Task: estimate the PBE+D3(BJ) result for 1T-Se2Ti (-2.4% equibiaxial strain in (0001)).
Answer: theoretical band gap E_g 0.00 eV
Experimentally, unstrained Se2Ti (1T, normal (undistorted) phase, P-3m1) has a band gap of 0.08 eV (single crystal, ARPES).

Q: What does DFT-r2SCAN give for Ge2HfTiO6 [Amm2]?
A: The theoretical band gap E_g is 2.69 eV.

Q: What does GW (G0W0@PBE) give for Na3Cl2Br [P-6m2] (-1.5% biaxial strain in the (0001) plane)?
A: The theoretical band gap E_g is 6.44 eV.

Q: What does revPBE give for cubic O3PbV [Pm-3m]?
A: The theoretical band gap E_g is 0.00 eV.

Q: What does DFT-r2SCAN give for Ge3Si3N8 [Imm2] (+0.75% biaxial strain in the (100) plane)?
A: The theoretical band gap E_g is 2.67 eV.

Q: What does DFT-PBEsol give for CO4Si [P2] (+1.5% equibiaxial strain in (001))?
A: The theoretical band gap E_g is 6.30 eV.

Q: What does AM05 give for BaF3Na [Pm-3m]?
A: The theoretical band gap E_g is 6.12 eV.

Task: estimate the DFT-PBE result for Ga6GdNa [P4/mmm] (-4.5% equibiaxial strain in (110)).
Answer: theoretical band gap E_g 0.00 eV

Task: estimate the GW (G0W0@PBE) result for HfO6Si2 [C2].
Answer: theoretical band gap E_g 7.33 eV

Task: estimate the DFT-HSE06 result for a sheet of GeSSe3Sn.
Answer: theoretical band gap E_g 0.87 eV

Task: estimate the GW (G0W0@PBEsol) result for AlAs2In2P [Cm].
Answer: theoretical band gap E_g 0.99 eV

Q: What does GW (G0W0@PBEsol) give for O4TaY [Cmmm]?
A: The theoretical band gap E_g is 4.27 eV.
In experiments on O4TaY (phase not stated), the optical gap is 5.0 eV (luminescence excitation spectrum).

Q: What does DFT-PBE give for Ba2FN [P-3m1]?
A: The theoretical band gap E_g is 1.58 eV.

Q: What does DFT-PBE give for B2 MnV (ε_biax = -3% in the (001) plane, all other strains zero)?
A: The theoretical band gap E_g is 0.00 eV.

Q: What does DFT-PBEsol give for HfMoSe5 [I4mm] (3 GPa)?
A: The theoretical band gap E_g is 0.00 eV.

Task: estimate the DFT-r2SCAN result for a sheet of Nb4Te3SSe4.
Answer: theoretical band gap E_g 0.00 eV

Task: estimate the GW (G0W0@PBE) result for ordered Mg0.75Zn0.25O [Pmmm].
Answer: theoretical band gap E_g 5.26 eV

Task: estimate the GW (G0W0@PBE) result for GeSiS4 [I-4] (+3.6% uniaxial strain along [110]).
Answer: theoretical band gap E_g 3.94 eV

Q: What does DFT (LDA) give for WSSe [P-3m1]?
A: The theoretical band gap E_g is 0.67 eV.
As measured, WSSe (P3m1) has an optical gap of 1.84 eV (film, 1 layer, photoluminescence band centre).

Task: estimate the DFT-r2SCAN result for a sheet of Sb2SnTe4 (both in-plane lattice constants changed by +1.5%).
Answer: theoretical band gap E_g 0.70 eV

Q: What does PBE+D3(BJ) give for AlBNP [P-6m2] (uniaxial strain ∥ [11-20]: -2%) (remark: doubtful: the gap is so narrow that the bands may be crossed or inverted)?
A: The theoretical band gap E_g is 0.13 eV.

Q: What does rev-vdW-DF2 give for MoSeTe [R3m]?
A: The theoretical band gap E_g is 0.66 eV.

Task: estimate the DFT-r2SCAN result for AlCu [Pmmn].
Answer: theoretical band gap E_g 0.00 eV
Experimentally, AlCu (body-centered orthorhombic) has a band gap of 0 eV (metallic, no gap).

Task: estimate the DFT-PBEsol result for BrCsF6 [R-3] (uniaxial strain ∥ [0001]: -0.75%).
Answer: theoretical band gap E_g 4.09 eV